DFT (r2SCAN) predicts that GaNiZr in P-62m has a bulk modulus of 154 GPa.
r²SCAN+rVV10 gives PdCd8Sn7Sb8As8 in P1 a bulk modulus of 51 GPa.
DFT (r2SCAN) predicts that pirquitasite (silver zinc tin sulfide) in I-4 has a bulk modulus of 61 GPa.
DFT (r2SCAN) predicts that eta-TiNi3 in P63/mmc has a bulk modulus of 214 GPa.
r²SCAN+U+rVV10 gives Sr2MoO4 in Cmce a bulk modulus of 136 GPa.
DFT (r2SCAN) predicts that Sr8Ba23RbO32 in P4/mmm has a bulk modulus of 77 GPa.
DFT (r2SCAN) gives filled skutterudite Ru4CaAs12 a bulk modulus of 133 GPa.
r²SCAN+rVV10 gives Ba3SbBO3 in P6_3/mmc a bulk modulus of 50 GPa.
DFT (r2SCAN) gives Mg7Sr2 in R-3m a bulk modulus of 30 GPa.
r²SCAN+rVV10 predicts that AgCuCdSiSe4 in I-4 has a bulk modulus of 64 GPa.
DFT (r2SCAN) predicts that CdYCsTe3 in Cmcm has a bulk modulus of 19 GPa.
DFT (r2SCAN) predicts that AlPt5Sb in P4/mmm has a bulk modulus of 204 GPa.
r²SCAN+D4 predicts that 1T-hafnium disulphide has a bulk modulus of 34 GPa. Experiment gives HfS2 (P-3m1) a bulk modulus of 31.9 GPa.
r²SCAN+rVV10 gives YZr5N6 in C2/m a bulk modulus of 251 GPa.
DFT (r2SCAN) gives Te in P3121 a bulk modulus of 16 GPa. As measured, it has a bulk modulus of 19.4 GPa (trigonal chain structure, high-pressure x-ray diffraction).
r²SCAN+rVV10 gives Ti3Pb2O8 in C2/m a bulk modulus of 95 GPa.